Calculated properties

Sr2HfSnO6 in C2/m, at 8 GPa
functional: mBJ
calculated band-gap energy: 6.02 eV

Sn3Ge2Si in Cm, uniaxially strained by -2.4% along [100]
functional: r²SCAN
calculated band-gap energy: 0.00 eV

GaB2As3 in Imm2, -0.5% equibiaxial strain in (001)
functional: PW91
harmonic average of the effective mass of holes over crystal directions: 0.202 m0

Mg2SnSiO6 in R3
functional: MACE-MPA-0+D3(BJ) (machine-learned potential)
cell volume per atom: 10.1 Å³/atom

Li5SbO in F-43m, lattice fixed to that of Li5BiO
functional: PBE
electron band mass: 0.10 m0

brizziite (sodium metaantimonate), -0.5% equibiaxial strain in (0001)
functional: PBEsol
cell volume per atom: 13.1 Å³/atom
expt.: unstrained NaSbO3 (R-3): volume = 12.92 Å³/atom (diffraction)

sinoite (disilicon dinitride oxide)
functional: PBE
lowest zone-centre optic mode frequency (negative when imaginary): 174.9 1/cm

ZrSSe, isolated sheet, lattice fixed to that of SnSSe
functional: LDA (VWN)
calculated Eg (direct): 0.667 eV

Li7Sn2 in Cmmm, +1.5% uniaxial strain along [010]
functional: rev-vdW-DF2
density of states within about 0.4 eV of the Fermi energy: 0.176 states/eV per atom
strain energy per atom: 0.690 meV atom⁻¹
uniaxial stress (+ tensile, − compressive): 0.827 GPa

PdCu7In4 in P-3m1, uniaxially strained by -1% along [11-20]
functional: r²SCAN
density of states within about 0.4 eV of the Fermi energy: 0.220 states/eV per atom

In2GaAlSb4 in R3m
functional: PBEsol
remark: without LO-TO splitting
top zone-centre optical mode: 309 1/cm

Ni3Sn2Bi2 in C2/m, +0.75% equibiaxial strain in (001)
functional: PBEsol
cell volume per atom: 19.1 Å³/atom